Calculated properties

[PBE] CoNiAl₂ (space group Fm3̄m): volume = 11.9 Å³ per atom
[PBEsol] Ti₃Ga (space group I4/mmm): volume = 15.8 Å³ per atom [experiment: Ti3Ga (P63/mmc): volume = 16.54 Å³/atom (diffraction)]
[PBE] MgHgZnTe3 (space group P3m1), -1.5% biaxial strain in the (0001) plane: volume = 32.9 Å³ per atom
[LDA] Hf3Zr3C2N2 (space group Pm), +0.8% biaxial strain in the (010) plane: volume = 14.2 Å³ per atom
[PBE+U] AgFeTaO₄ (space group P4₃22): volume = 13.2 Å³ per atom
[PBEsol] Cr5PtNi4 (space group P4/mmm): volume = 11.3 Å³ per atom
[r2SCAN] RuWC₂ (space group P3m1): volume = 12.3 Å³ per atom
[PBEsol] HfZr3Nb2N6 (space group P3m1), +0.5% biaxial strain in the (0001) plane: volume = 11.3 Å³ per atom
[SevenNet-0 (machine-learned potential)] ordered GaSb₀.₇₅As₀.₂₅ (space group R3m): volume = 28.4 Å³ per atom
[r2SCAN] ordered Hf₀.₅Zr₀.₅N (space group P3̄m1), +1.5% uniaxial strain along [11-20]: volume = 11.9 Å³ per atom
[PBE] FeCoPtNi (space group P2/m): volume = 12.6 Å³ per atom
[r2SCAN] β-tridymite SiO₂: volume = 16.9 Å³ per atom [experiment: volume = 15.23 Å³/atom (diffraction)]
[GFN1-xTB (tight binding)] PbGeSi₁₄ (space group P4̄2m), +0.8% uniaxial strain along [001]: volume = 23.2 Å³ per atom
[rigid-ion Morse (force field)] ordered Sn₀.₅Ge₀.₅O₂ (space group Pmn2₁), +1% uniaxial strain along [100]: volume = 10.7 Å³ per atom
[PET-OMat-S (machine-learned potential)] ordered VTa₀.₅Nb₀.₅O₄ (space group C2/m), -3% biaxial strain in the (100) plane: volume = 11.3 Å³ per atom
[PET-OMat-S+D3(BJ) (machine-learned potential)] CsVBr₃ (space group P6₃/mmc), -3% biaxial strain in the (0001) plane: volume = 30.0 Å³ per atom [experiment: unstrained CsVBr3 (P63/mmc): volume = 31.36 Å³/atom (diffraction)]